Simulation summary

Compound & Symmetry & Case & Method & Remark & Result & observed \\
\hline
Sr4BaO5 & I4/mmm & - & HSE06+BSE & - & Eb^exc of the direct-exciton ground state 0.614 eV; n_BSE(589 nm) 1.945 & - \\
Ti2PtN & R-3m & - & r2SCAN meta-GGA & - & electron-phonon resistivity at 300 K 24.3 uOhm cm & - \\
CuIr3 & Cmmm & - & SevenNet-l3i5 (machine-learned potential) & - & ΘD (elastic) 306.4 K & - \\
WZ aluminum arsenide & - & -1.2% axial strain in the [0001] direction & r2SCAN meta-GGA & without LO-TO splitting & highest optical phonon frequency at Γ 371 cm⁻¹ & unstrained AlAs (zinc blende, F-43m): highest zone-centre phonon 363 cm⁻¹ (Raman) \\